Simulation summary

Crystal; Symmetry; System; Method; Remark; Average volume per atom [Å³/atom]; expt.
GeSiN2; P3m1, #156; -; PBE+D3(BJ); -; 13; -
Mg3Sb2As2P2; Cmm2, #35; -0.5% axial strain in the [010] direction; PBEsol; -; 26; -
MgZn5S6; Cm, #8; -; MACE-MPA-0 (machine-learned potential); -; 21; -
InSb3Te6; R3m; -; LDA; -; 31; -
Fe3CoPdNi; Amm2; -; PBEsol; -; 12; -
NbWS2Se2; P3m1; -; PBE+D3(BJ); -; 19; -
TiSn3S4Se4; C2/m; -; r²SCAN; -; 25; -
Al3GaSb2As2; Cmm2, #35; -; PET-OMAD-S (machine-learned potential); -; 26; -
Ga4Al3PAs6; R3m, #160; at a pressure of 6 GPa; GFN1-xTB (tight binding); -; 21; -
PtPdNi2Si4; Pm, #6; ε_biax = -1.2% in the (010) plane; PBE; -; 14; -
VWO5; Pmn21, #31; -; MACE-MPA-0 (machine-learned potential); -; 14; -
Y3TaO7; C2221, #20; ε_biax = +1.5% in the (001) plane; MACE-MPA-0 (machine-learned potential); -; 14; unstrained Y3TaO7 (C2221): volume 13.17 Å³/atom (diffraction)
Ga2AlAs3; Imm2, #44; -; PBE; -; 24; -
CuAl; R-3m, #166; -; r²SCAN; -; 13; CuAl (C2/m): volume 14.03 Å³/atom (diffraction)
BAs; P63/mmc; -0.5% biaxial strain in the (0001) plane; rev-vdW-DF2; -; 18; unstrained BAs (F-43m): volume 13.63 Å³/atom (diffraction)
chalcopyrite MgGeP2; -; -; SevenNet-l3i5 (machine-learned potential); -; 23; -
SiPd; F-43m, #216; -; RPBE; -; 21; SiPd (Pnma): volume 14.51 Å³/atom (diffraction)
KCoO2; I-4, #82; ε_biax = +1.5% in the (001) plane; PBE; -; 15; unstrained KCoO2 (P4/nmm): volume 14.36 Å³/atom (diffraction)
Sn3NbS5Se3; P3m1, #156; -; r2SCAN+D3(BJ); -; 23; -
Pb3Sc2O5F2; I4/mmm, #139; -; PBEsol; -; 15; -
LuTaO4; Pc, #7; -; PBEsol; -; 12; LuTaO4 (P2/c): volume 11.92 Å³/atom (diffraction)
Li2O; Fm-3m, #225; ε_biax = +1.2% in the (110) plane; PBE+D3; -; 8; unstrained Li2O (Fm-3m): volume 8.22 Å³/atom (diffraction)
Hf3Nb3C4; P3m1, #156; at a pressure of 2.5 GPa; MACE-MPA-0 (machine-learned potential); -; 14; -
Rh2As; Fm-3m; -; MS2; -; 15; -
Zn4S3Se; P3m1, #156; at a pressure of 4.5 GPa; CHGNet 0.3.0 (machine-learned potential); -; 20; -
ZrTaNbN3; C2, #5; -; LDA; -; 11; -
CuGeO2; Cm; -; vdW-DF-cx; doubtful; 11; -
AlB3N4; Pmm2, #25; -; PBE+D3(BJ); -; 10; -
InGa3Sb4; Amm2, #38; at a pressure of 4 GPa; PET-OMat-S (machine-learned potential); -; 29; -
Sc2InGaSe6; R3, #146; -; SevenNet-l3i5 (machine-learned potential); -; 25; -
VNbCN; P3m1; -; PBEsol; -; 10; -
CsYHgSe3; Cmcm, #63; ε_biax = -1% in the (001) plane; PBEsol; -; 30; unstrained CsYHgSe3 (Cmcm): volume 30.65 Å³/atom (153 K, diffraction)